Computed values

When rhombohedral Ag3Cu2NiSn2 (R3m, rhombohedral) is calculated with MACE-MPA-0 (machine-learned potential), the formation energy from the elements is 0.11 eV per atom.

When Mg3As2 (Pn-3m) (+1.6% biaxial strain in the (001) plane) is calculated with DFT-r2SCAN (remark: without LO-TO splitting), the highest optical phonon frequency at Γ is 367 cm-1.

When β-chromium orthophosphate is calculated with PBE+U, the formation energy from the elements is -2.58 eV per atom.

We ran rigid-ion Morse (force field) on cubic Ba2SnTiO6 (Fm-3m, cubic) (under an applied pressure of 5 GPa) and found that its mean atomic volume is 13.0 Å³/atom.

We ran MACE-MPA-0 (machine-learned potential) on TiZn2 (Fd-3m) and found that its lowest zone-center optical phonon frequency (negative if imaginary) is 88.47 cm-1.

Experimentally, Si2N2O (Cmc21) has a volume of 11.82 Å³/atom (diffraction). When sinoite (disilicon dinitride oxide) is calculated with DFT-r2SCAN, the mean atomic volume is 11.9 Å³/atom.

When GaAlO3 (alloy, R-3c) is measured, the band gap is 6.45 eV (film, XPS energy-loss onset). We ran HSE06@PBE on monoclinic GaAlO3 (Cm, monoclinic) and found that its calculated band gap is 5.06 eV.

We ran DFT-PBEsol on AlInGa2O6 (P-3m1) (+1% biaxial strain in the (0001) plane) and found that its out-of-plane strain ε⊥ for the (0001) orientation is -0.826 %.

When Cu2Sb (P4/nmm) is measured, the volume is 16.28 Å³/atom (diffraction). When tetragonal dicopper antimonide (P4/nmm, tetragonal) is calculated with DFT-PBEsol, the mean atomic volume is 15.8 Å³/atom.

We ran DFT-PBE on Ge3Si (P-4m2) and found that its Hill shear modulus is 50.65 GPa, its Hill-averaged Young's modulus is 121.6 GPa, its single-crystal elastic constant C11 is 142.1 GPa, its single-crystal elastic constant C12 is 18.71 GPa and its single-crystal elastic constant C13 is 42.12 GPa.

Experimentally, Si3N4 (Fd-3m) has a band gap of 4.85 eV (powder, soft X-ray emission and absorption). We ran DFT-PBE on γ-trisilicon tetranitride (Fd-3m, cubic) and found that its calculated band gap is 3.37 eV.

When orthorhombic W3MoS8 (Pmm2, orthorhombic) (-1.5% (010) biaxial strain) is calculated with GFN1-xTB (tight binding), the mean atomic volume is 16.7 Å³/atom.

We ran DFT-PBEsol on 6R-CaSi2 (R-3m) and found that its incompressibility is 66 GPa.

We ran MACE-MPA-0 (machine-learned potential) on CdZnSSe (P3m1) (+3% biaxial strain in the (11-20) plane) and found that its mean atomic volume is 25.8 Å³/atom.

When rhombohedral GeSi5C5Sn (R3, rhombohedral) (+2% (0001) biaxial strain) is calculated with DFT-PBE, the εs is 13.2.

We ran DFT-PBE on a sheet of TiVHfS6 and found that its density of states N(E) averaged over approximately EF ± 0.2 eV is 0.445 states/eV per atom, its spin polarization ratio near the Fermi energy is 70.46 % and its largest atomic spin magnetic moment is 0.869 Bohr magnetons.

We ran DFT-PBEsol on rhombohedral SnCdF4 (R-3m, rhombohedral) and found that its mean atomic volume is 14.6 Å³/atom.

We ran rVV10 on WMo3Se5Te3 (P3m1) (remark: doubtful: the gap is so narrow that the bands may be inverted) and found that its mh* (harmonic average over directions) is 1.062 mₑ.

When trigonal CoAg2Cu5 (P3m1, trigonal) (-1.5% [1-100] uniaxial strain) is calculated with EAM (force field), the strain energy is 0.615 meV/atom and the uniaxial stress (+ tensile, − compressive) is -0.933 GPa.

We ran rVV10 on cubic platinum monosilicide (Pm-3m, cubic) and found that its density of states N(E) averaged over approximately EF ± 0.2 eV is 0.396 states/eV per atom and its energy relative to the Pnma phase is 462.7 meV/atom.

Experiment gives AsI3 (R-3) at ambient pressure a volume of 40.19 Å³/atom (diffraction). When rhombohedral arsenous iodide (R-3, rhombohedral) (under an applied pressure of 1 GPa) is calculated with SevenNet-0+D3(BJ) (machine-learned potential), the mean atomic volume is 35.2 Å³/atom.

We ran r2SCAN+D3(BJ) on trigonal Al3B5Sb8 (P3m1, trigonal) and found that its formation energy from the elements is 0.43 eV per atom.

We ran DFT-HSE06 on orthorhombic Pb3ZrTi2O9 (Pmm2, orthorhombic) and found that its calculated band gap is 3.36 eV.

We ran DFT-PBEsol on monoclinic PbZn5S3Se3 (Cm, monoclinic) and found that its mean atomic volume is 22.7 Å³/atom.